First-principles data

hcp copper [P63/mmc, hexagonal], (0001) face, 6.2 Å thick film by PBE+D3 => calculated band gap 0.00 eV; vs lab value: bulk Cu (Fm-3m): band gap 0 eV (a metal, no gap)